First-principles data

Pb$_{3}$FeAs$_{8}$O$_{24}$ (C2/m, no. 12) by r2SCAN+U+rVV10 -> D$_{calc}$ 6.36 g/cm^3
Li$_{3}$BeF$_{5}$ (P2$_{1}$, no. 4) by r²SCAN -> magnetic moment 0.0 μ_B/atom
CoPd$_{2}$ (Immm, no. 71), transition: Curie by r2SCAN linear response, mean field -> MFA Curie temperature from linear-response J$_{ij}$ 1034 K
Na$_{9}$Ba$_{4}$O (R3, no. 146) by r²SCAN -> magnetic moment 0.0 μ_B/atom
Cs$_{3}$VCl$_{2}$F$_{4}$ (P4/mmm, no. 123) by r2SCAN+U -> D$_{calc}$ 4.17 g/cm^3
Ba2CdSb2 (Cmc21) by PBE -> volume 39 A^3/atom
Hg$_{2}$As$_{3}$Br (C2/c, no. 15) by r2SCAN+D3 -> D$_{calc}$ 7.67 g/cm^3, formation energy with respect to competing phases -34 meV atom⁻¹
CuBeS$_{2}$ (I-42d, no. 122) by PBE -> G-modulus 20 GPa, Young's modulus E 55 GPa
Ta3NbNi2 (F222) by r²SCAN -> formation energy per atom -0.2 eV atom⁻¹
TlF$_{3}$ (Pm-3m, no. 221) by r²SCAN -> D$_{calc}$ 5.43 g/cm^3, formation energy with respect to competing phases 72 meV atom⁻¹, cohesive energy (E$_{coh}$) 3.11 eV atom⁻¹ [measured: TlF3 (orthorhombic, Pnma): density = 8.65 g/cm³]
Cs$_{2}$PbSnTe$_{4}$ (I-42m, no. 121) by r2SCAN+rVV10 -> volume 41 A^3/atom
ZrGe$_{3}$Se$_{3}$S$_{2}$ (P3m1, no. 156) by r2SCAN+rVV10 -> D$_{calc}$ 4.74 g/cm^3, formation energy with respect to competing phases 48 meV atom⁻¹, cohesive energy (E$_{coh}$) 4.31 eV atom⁻¹, electronic density of states at the Fermi level N(E$_{F}$) 0.18 per eV per atom
TaO$_{2}$Te (P2$_{1}$/m, no. 11) by r²SCAN -> computed band gap 0.4 eV
KHgAu(CN)$_{3}$ (C2/m, no. 12) by r2SCAN+rVV10 -> formation energy per atom 0.1 eV atom⁻¹
Bi2Te3 (Pnma) by PBE -> volume 38 A^3/atom [measured: Bi2Te3 (R-3m): volume = 33.95 Å³/atom (diffraction)]
AgI (Fm-3m, no. 225) by an optimally tuned hybrid (PBE-based, with a spin-orbit correction) -> computed smallest vertical gap minus fundamental gap at the optimally tuned hybrid level 1.68 eV
Mg2HfTiO6 (R3) by an optimally tuned hybrid (PBE-based) -> tuned percentage of short-range HF exchange 28.3 %, second central moment of the Wannier function used in the tuning procedure 0.98 Å²
LiCaCu$_{2}$P$_{2}$ (P-3m1, no. 164) by r²SCAN -> D$_{calc}$ 4.26 g/cm^3, cohesive energy (E$_{coh}$) 3.77 eV atom⁻¹, electronic density of states at the Fermi level N(E$_{F}$) 0.428 per eV per atom
AgHg2AlS4 (I-42m) by r2SCAN+rVV10 -> volume 23 A^3/atom
ThSi$_{2}$ (I4$_{1}$/amd, no. 141) by r2SCAN+rVV10 -> magnetic moment 0.0 μ_B/atom
MnNiP (Pnma, no. 62) by r²SCAN -> D$_{calc}$ 6.72 g/cm^3, formation energy with respect to competing phases -60 meV atom⁻¹, cohesive energy (E$_{coh}$) 4.40 eV atom⁻¹, electronic density of states at the Fermi level N(E$_{F}$) 0.42 per eV per atom
Rb2FeO3 (Fmmm) by r2SCAN+U -> D$_{calc}$ 3.70 g/cm^3, formation energy with respect to competing phases 91 meV atom⁻¹
Na$_{6}$O(SO$_{3}$)(SO$_{4}$) (R3m, no. 160) by HSE06 -> computed direct band gap 5.06 eV
La2PtGe6 (Amm2), compare: mixture by LDA against the same mixture -> ΔE$_{LDA}$ vs. competing-phase mixture 61 meV atom⁻¹
MgBeSi3C4 (P3m1) by PBE -> B$_{0}$ 182 GPa
TaHS2 (P63/mmc) by r2SCAN+D3 -> computed direct band gap 2.42 eV
CsNdS$_{2}$ (P6$_{3}$/mmc, no. 194) by HSE06 (remark: 4f levels left out) -> computed direct band gap 3.41 eV
Ca$_{7}$Zr$_{3}$Sb$_{2}$O$_{18}$ (P3, no. 143) by r²SCAN -> volume 13 A^3/atom
TiV$_{2}$O$_{7}$ (C2, no. 5) by r²SCAN -> formation energy per atom -2.7 eV atom⁻¹
MnTcO3 (R3c) by r²SCAN -> volume 11 A^3/atom
K$_{4}$IrO$_{5}$ (I4, no. 79) by r²SCAN -> computed band gap 1.1 eV
K$_{2}$Mo$_{3}$O$_{10}$ (C2/c, no. 15) by r²SCAN -> high-frequency dielectric constant ε$_{∞}$ (r2SCAN) 3.15